{"compound": "ZrSnSSe3", "system": "free-standing 2D crystal", "method": "PBE", "remark": "doubtful", "IP [eV]": 5.89}
{"compound": "CoPtNi6", "space_group": "Pmm2", "method": "PBEsol", "enthalpy of formation [eV atom⁻¹]": 0.00}
{"compound": "Ti4MoN5", "space_group": "P-6m2", "method": "PET-OMat-S (machine-learned potential)", "remark": "without LO-TO splitting", "ω_max(Γ) [cm-1]": 624}
{"compound": "FeSi-type RuSi", "space_group": "P213", "system": "at 4.5 GPa", "observed": "RuSi (P213) at ambient pressure: band gap = 0.26 eV (electrical transport)", "method": "PBEsol", "calculated lowest direct band-gap energy E_dir [eV]": 0.316}
{"compound": "Zr3Si3N8", "space_group": "R-3m, no. 166", "system": "uniaxially strained by +1.5% along [11-20], zero transverse strain", "method": "PBEsol", "average electron effective mass [m₀]": 0.49}
{"compound": "indium monotelluride", "space_group": "Fm-3m, no. 225", "method": "r²SCAN", "remark": "without LO-TO splitting", "ω_max(Γ) [cm-1]": 81}
{"compound": "GeZrSi2O8", "space_group": "I-4m2, no. 119", "method": "MACE-MPA-0 (machine-learned potential)", "V/N [Å³/atom]": 10.5}
{"compound": "Cd3Pb2SiCl18", "system": "sheet", "method": "HSE06@PBE", "IP [eV]": 8.68}
{"compound": "Pb3ZnS4", "space_group": "R-3m, no. 166", "system": "6 GPa", "method": "r²SCAN", "remark": "doubtful: the gap is so narrow that the bands may be crossed or inverted", "calculated lowest direct band-gap energy E_dir [eV]": 0.629}
{"compound": "CaGeCl4", "space_group": "P4/nmm, no. 129", "method": "HSE06@PBE", "calculated lowest direct band-gap energy E_dir [eV]": 4.369}
{"compound": "hexagonal delafossite copper scandium oxide", "system": "biaxially strained by -2% in the (0001) plane", "method": "PBE", "strain energy [meV atom⁻¹]": 7.910, "average in-plane stress (tensile positive) [GPa]": -4.702}
{"compound": "WMo", "space_group": "Pmmm, no. 47", "system": "-4.5% (100) biaxial strain, out-of-plane dimension fixed", "method": "MACE-MPA-0 (machine-learned potential)", "strain energy [meV atom⁻¹]": 189.1, "average in-plane stress (tensile positive) [GPa]": -47.28}
{"compound": "Ni3Tl2Ga", "space_group": "P63/mmc, no. 194", "method": "PBE", "cell parameter a [Å]": 5.294, "cell length c [Å]": 7.761}
{"compound": "TiMo2SiC4", "space_group": "P3m1, no. 156", "system": "P3m1 configuration, 40% heteroatomic pairs", "method": "optB86b-vdW", "calculated bandgap energy [eV]": 0.00}
{"compound": "RuPt", "space_group": "P-6m2, no. 187", "system": "8 GPa", "method": "rev-vdW-DF2", "density of states within about 0.2 eV of the Fermi energy [states/eV per atom]": 1.368, "average v_F [10⁵ m/s]": 3.666}
{"compound": "CuPt-ordered GaAlAs2", "space_group": "R3m", "system": "+1.5% uniaxial strain along [0001], other dimensions held", "method": "PBEsol", "calculated lowest direct band-gap energy E_dir [eV]": 0.722}